Formula	Space group	System	Functional	Formation energy per atom [eV atom⁻¹]	lab value
Ti₅Sn₂ intermetallic	R3̄m, no. 166	-	r2SCAN meta-GGA	-0.32	-
Mn₂Sn₃O₈ (manganese tin oxide)	P6₃mc, no. 186	-	r2SCAN+U	-1.93	-
LaNiO2(O2)	P-1	-	r2SCAN+U	-1.90	-
Ca₄Al₂Si₂O₁₁	R3̄c, no. 167	-	r2SCAN meta-GGA	-3.29	-
Hf2Cd	I4/mmm	-	r2SCAN meta-GGA	-0.09	-
Ca₃Pd₂Ga₂ intermetallic	Pbcm, no. 57	-	r2SCAN meta-GGA	-0.75	-
Zn₅Se₄S	I4̄, no. 82	-	r2SCAN+rVV10	-0.85	-
LaZn₅ intermetallic	P6/mmm, no. 191	-	r2SCAN meta-GGA	-0.35	formation enthalpy = -188.4 kJ/mol (powder, 298 K, solution calorimetry in liquid tin)
SrFeSbO5	Pbam	-	r2SCAN meta-GGA	-2.06	-
La₃IrSn intermetallic	Pnma, no. 62	-	r2SCAN meta-GGA	-0.79	-
CdIn4P4Se	R3m	-	r2SCAN+rVV10	-0.42	-
Mg₈Ru intermetallic	I4/mmm, no. 139	-	r2SCAN meta-GGA	0.01	-
Ag2FeSnS4	I-42m	-	r2SCAN meta-GGA	-0.38	formation enthalpy = -330.2 kJ/mol (298 K, solid-state EMF)
ScNb₃O₉ (scandium niobium oxide)	P2₁/m, no. 11	-	HSE06 hybrid DFT	-2.87	-
BaSrY₄O₈ (barium strontium yttrium oxide)	Pmc2₁, no. 26	-	HSE06 hybrid DFT	-3.42	-
disilver sulfide	P2₁2₁2₁, no. 19	-	r2SCAN meta-GGA	-0.10	Ag2S (P21/c): formation enthalpy = -33 kJ/mol (298 K)
YMg2In3	Pmmm	-	r2SCAN meta-GGA	-0.30	-
ZrIn	P4/mmm	-	r2SCAN+rVV10	-0.45	-
ZrTiAs2	P63mc	-	r2SCAN meta-GGA	-1.19	-
AgCd₂AlSe₄ (silver cadmium aluminum selenide)	I4̄2m, no. 121	-	r2SCAN+rVV10	-0.72	-
SiO2	P6222	-	r2SCAN meta-GGA	-3.00	SiO2 (alpha, P3121): formation enthalpy = -910.94 kJ/mol (298 K)
SrNiSn2	Cmcm	-	r2SCAN+rVV10	-0.55	-
CaCu₂O₂ (calcium copper oxide)	P4₁2₁2, no. 92	-	r2SCAN meta-GGA	-1.55	-
Ta₅W₁₁ intermetallic	Pm, no. 6	-	GGA-PBEsol	-0.09	-
OsIr₃ intermetallic	Pm3̄m, no. 221	-	r2SCAN meta-GGA	0.03	-
KSmMo₂O₈ (potassium samarium molybdenum oxide)	I4̄, no. 82	-	r2SCAN meta-GGA	-2.62	-
Pd₅Hg₂In intermetallic	I4/mmm, no. 139	-	r2SCAN meta-GGA	-0.35	-
YCrB4	Pbam	no spin	r2SCAN meta-GGA	-0.66	-
B2 ScAg	Pm3̄m, no. 221	-	r2SCAN meta-GGA	-0.27	formation enthalpy = -52.5 kJ/mol, or -0.272 eV/atom
CuCoMn4S8	F-43m	-	r2SCAN meta-GGA	-0.81	-
Cs3Bi	Fm-3m	-	r2SCAN+rVV10	-0.54	-
FeRh₅Ga₄ intermetallic	R3̄m, no. 166	-	r2SCAN meta-GGA	-0.66	-